Q: What does sX-LDA give for Rb₂ZnSnTe₄ (I-42m, no. 121) (-0.5% uniaxial strain parallel to [001])?
A: The average electron effective mass is 0.36 m0.

Task: estimate the rMS-RPBEl result for PtHg₇ (Fm-3m, no. 225) (remark: doubtful: it includes the strain energy of another functional's geometry).
Answer: heat of formation 0.2 eV atom⁻¹

Q: What does r²SCAN give for ZrGa2-type TiAl₂ (under 4.5 GPa pressure)?
A: The a-axis length is 3.868 angstrom, the unit cell dimension b is 11.94 angstrom, the c-axis lattice parameter is 3.941 angstrom, the density is 3.717 g cm⁻³, the mean nearest-neighbor separation is 2.692 angstrom and the smallest first-neighbour distance of titanium is 2.690 angstrom.
In experiments on TiAl2 (Cmmm), a = 3.959, b = 12.094 Å (diffraction, on the paper's own axes). In experiments on TiAl2 (I41/amd) at ambient pressure, the density is 3.512 g/cm³ (X-ray density).

Task: estimate the PBEsol result for BaCuTe2 (P4/nmm).
Answer: elastic stiffness constant C33 67.88 GPa, elastic stiffness constant C44 13.22 GPa, Poisson's ratio (Voigt–Reuss–Hill average) 0.323, longitudinal wave velocity of the polycrystalline aggregate 3.121 km s⁻¹, shear sound speed (polycrystalline) 1.597 km s⁻¹ and θD from the mean sound velocity 172.6 K

Q: What does WC give for Mg2GdLi (I4/mmm) (on the lattice of Mg2GdAg)?
A: The theoretical band gap Eg is 0.0 eV.

Q: What does PET-OMat-S (machine-learned potential) give for Pb2Se3 (C2/c) (remark: doubtful: it relaxed to a cell whose proportions differ from the given one's by over 8%)?
A: The heat of formation is -0.4 eV atom⁻¹.

Task: estimate the evGW0@r²SCAN result for MgHg₂Zn₂Se₅ (I-4m2, no. 119).
Answer: theoretical min. direct gap 1.427 eV

Q: What does r²SCAN give for Zn₂CdHg₂Se₂Te₃ (P1, no. 1) (Cm configuration, 46% heteroatomic pairs) (remark: doubtful: it includes the strain energy of another functional's geometry)?
A: The energy difference ΔE with respect to the Cm arrangement having 54% dissimilar-atom pairs is 0.710 meV/atom.

Task: estimate the HSE06 result for In₄NAsSb₂ (P3m1, no. 156).
Answer: theoretical band gap Eg 0.0 eV

Q: What does r²SCAN+D3(BJ) give for SbCl5 (P63/mmc)?
A: The heat of formation is -0.9 eV atom⁻¹.

Q: What does AM05 give for Ca2NiN2 (I4/mmm) (+1.2% shear strain between [001] and [110])?
A: The largest local spin magnetic moment μ_spin is 0.935 Bohr magnetons.

Q: What does HSE06 give for K₂CaPbBr₆ (Fm-3m, no. 225)?
A: The volume is 39 Å³/atom.

Q: What does HSE06 give for MoPt₂Se₄STe (Cm, no. 8)?
A: The theoretical band gap Eg is 0.0 eV.

Task: estimate the HSE06 result for Li₂HgGeS₃Se (Cm, no. 8).
Answer: volume 22 Å³/atom

Q: What does HSE06 give for MnGeTe₃ (R-3, no. 148) (FM)?
A: The net spin moment is 0.8 μ_B/atom.

Q: What does r²SCAN give for HfCuGa (P-62m)?
A: The bulk modulus B0 is 145 GPa.